Simulation summary

rhombohedral LaAlO3 (space group R-3c), (11-20) surface, 8.0 Å film / DFT (r2SCAN) / computed band-gap energy: 4.31 eV; vs expt.: bulk LaAlO3 (R-3c): band gap 5.6 eV (single crystal, optical measurement)
BaMg2Bi2 (space group P-3m1, No. 164), V_{Ba}^0, under +1.5% of biaxial strain in the (0001) plane, 30-atom cell / DFT-PBE / average displacement of first-nearest-neighbor atoms away from the defect site: -0.062 Å / displacement d_max of the most displaced host atom: 0.072 Å
Be3Ga (space group P-6m2), neutral Be-on-Ga antisite, 48-atom cell / DFT-PBEsol / near-Fermi-level density of states (DOS, window half-width ≈ 0.4 eV): 0.220 states/eV per atom
TiVO4 (space group Pmn21, No. 31), (100) surface plane, 7.4 Å film / PBE+U (remark: doubtful: it includes the strain energy of another functional's geometry) / E_surf: 0.50 J/m²
Ti6SeS5 (space group P-6m2, No. 187), V_{S}^0 (site 1 of 3), 36-atom cell / DFT-PBEsol / average displacement of first-nearest-neighbor atoms away from the defect site: 0.046 Å / displacement d_max of the most displaced host atom: 0.054 Å
NbW4 (space group I4/mmm, No. 139), (110) surface plane, 6.7 Å film / DFT (r2SCAN) / workfunction: 4.79 eV
ordered MoSSe0.5Te0.5 (space group Pm, No. 6), 2D sheet, 2 layers / HSE06@PBE / computed band-gap energy: 1.32 eV
Sn2CGe (space group R3m, No. 160), V_{Sn}^0 (3-fold site), 28-atom cell, from the pure elements / DFT (r2SCAN) (remark: doubtful: it includes the strain energy of another functional's geometry) / formation enthalpy: 2.61 eV
hafnium ditelluride (space group P-3m1, No. 164) / rev-vdW-DF2 / computed band-gap energy: 0.00 eV
ordered MgSe0.5Te0.5 (space group Pmn21, No. 31), V_{Mg}^0 (next to 1 Se and 3 Te), 32-atom cell, from the pure elements / DFT (LDA) (remark: doubtful: it includes the strain energy of another functional's geometry) / formation enthalpy: 4.10 eV
MgHgZnTe3 (space group P3m1, No. 156), Hg_{Zn}^0, 24-atom cell / HSE06@PBE / computed largest energy gap near the Fermi level: 1.097 eV / computed energy gap between occupied and unoccupied states: 1.097 eV
ScAlO3 perovskite (space group Pnma), (001) surface, 5.0 Å film / PET-OMAD-S (machine-learned potential) / E_surf: 1.75 J/m²